DFT results

With r2SCAN+rVV10, we obtain for NiCuH (P4/mmm) a net magnetic moment μ of 0.00 μB per atom.
With our DFT code (PBE), we obtain for the (111) surface of rhodium at 100 Pa and 135 °C a min. ΔE_ex with the 2nd layer of 0.00 eV, an O + H reaction barrier of 1.09 eV and a cleaning time (log10 of the value in seconds) of -0.36.
Calculations on tetragonal SiS2 with r²SCAN yield a Wulff-averaged surface energy of 0.68 J m⁻², a dominant facet family's share of the equilibrium crystal shape (ECS) area of 58 %, a flatness of the equilibrium crystal shape of 1, a degree of elongation of the equilibrium particle shape of 1.05, a sphericity of the equilibrium crystal shape of 0.93 and an E_f of a 5 nm nanoparticle of -0.616 eV atom⁻¹.
With GGA-PBE, we obtain for Y-doped Al (0.155% Y, grain size d = 120 nm, Σ5(310) GBs) an E_seg of -1.41 eV.
Calculations on Cd2P2O7 (C2/m) with PBE0 yield a mean atomic volume of 12.6 Å^3/atom. As measured, Cd2P2O7 (P-1) has a volume of 12.12 Å³/atom (292 K, diffraction).
With r2SCAN+rVV10, we obtain for the (110) facet of CuK2P (Cmcm) (atoms: as cut) a semilocal ionization energy of 1.60 eV and an electron affinity χ from a semilocal functional of 0.31 eV.
With r²SCAN, we obtain for the hydrogen interstitial in NbPS (Immm) a H–host binding energy for a single guest atom of -1.32 eV, a ΔV on adding one H atom of 4.3 Å3 and a H-induced change in net cell magnetic moment (one atom added) of 0.00 μB.
Calculations on Sn in Cu at 200 °C and +0.8 GPa with GGA-PBEsol (remark: positive pressure is hydrostatic tension) yield a solute relaxation volume of 10.0 Å3 and an attempt frequency of 3.15 THz.
With VASP (PBEsol), we obtain for GaSe with 10^16.1 cadmium dopant atoms per cubic centimetre, synthesized at 500 °C with the anion share set to 1 a log10 hole carrier concentration (cm-3) of 16.09, an acceptor ionization energy of 0.0635 eV, a log10 of the compensating charge density in e/cm³ of 13.69, a log10 dopant solubility [cm^-3] of 16.75 and a chemical potential excess over saturation of -0.105 eV.
With GGA-PBEsol, we obtain for AlIn3As2Sb2 on −0.5%-strained InAs (cation first) a barrier layer strain (absolute value) of 2.41 %.
With r²SCAN, we obtain for ZrCuSiAs (P4/nmm) a net magnetic moment μ of 0.00 μB per atom.
With r²SCAN, we obtain for AgPtAc2 (Pmc2_1) a heat of formation of -0.75 eV atom⁻¹.
Calculations on SiC (polytype 4H, dopant Al, dopant concentration 10^18.35/cm³, growth temp. 1200 °C, anion share 1) with HSE06 defect energies in mass action yield a log10 hole carrier concentration (cm-3) of 17.30, a log10 of the compensating charge density in e/cm³ of 12.99 and a chemical potential excess over saturation of -0.116 eV.
Calculations on TiBeRb2O4 (F-43m) with r²SCAN yield a net magnetic moment μ of 0.00 μB per atom.
Calculations on 20 nm of Si with 4×10²⁰ cm⁻³ P on 1×10¹⁸ cm⁻³ In, after 0.06 s at 1200 °C with VASP (LDA) yield a junction shift due to drive-in of 22.1 nm, a R_□ of 191 Ω/sq, a profile slope at x_j of 2.54 nm/decade and an active doping level at the surface of 33.0 10¹⁹ cm⁻³.
Calculations on the (010) surface of La4NiC (Cmcm) (no spin) with r²SCAN yield a workfunction of 2.45 eV.